{"compound": "Fe3Ni3Se8", "space_group": "C2/m", "method": "rev-vdW-DF2", "near-Fermi-level density of states (DOS, window half-width ≈ 0.4 eV) [states/eV per atom]": 0.805, "spin polarization near the Fermi level [%]": -12.86, "maximum atom-resolved spin moment [μ_B]": 0.733}
{"compound": "MgIr2Al", "space_group": "Fm-3m", "system": "on the lattice of MgIr2Si", "method": "GGA-PBEsol", "min. optical phonon freq. at Γ (imag. as negative) [cm⁻¹]": 163.1}
{"compound": "rhombohedral Nb2CGe", "space_group": "R-3m", "method": "GGA-PBE", "formation energy [eV atom⁻¹]": -0.48}
{"compound": "rocksalt AgCl", "system": "+0.75% uniaxial strain along [110]", "method": "DFT-LDA", "V/N [Å³ per atom]": 19.4, "experimental value": "unstrained AgCl (Fm-3m): volume 21.33 Å³/atom (diffraction)"}
{"compound": "Pt2NCl", "space_group": "P-4m2", "system": "+1.6% biaxial strain in the (001) plane, other dimensions held", "method": "GGA-PBEsol", "mean distance to the closest neighbouring atom [Å]": 2.136, "minimum first-shell distance around N [Å]": 2.019, "longest center-to-vertex distance in the N coordination polyhedron [Å]": 2.019}
{"compound": "Ta2Nb5VN8", "space_group": "P3m1", "system": "at 9 GPa", "method": "r2SCAN meta-GGA", "near-Fermi-level density of states (DOS, window half-width ≈ 0.4 eV) [states/eV per atom]": 0.327}
{"compound": "monoclinic NbVO5", "space_group": "Cm", "system": "+1.6% biaxial strain in the (001) plane", "method": "GGA-PBEsol", "average ε_∞": 5.961, "long-wavelength refractive index n_∞ averaged over polarisation directions": 2.442}
{"compound": "trigonal WTaSe3Te", "space_group": "P3m1", "system": "-2.4% uniaxial strain along [11-20]", "method": "TPSS", "near-Fermi-level density of states (DOS, window half-width ≈ 0.2 eV) [states/eV per atom]": 0.690}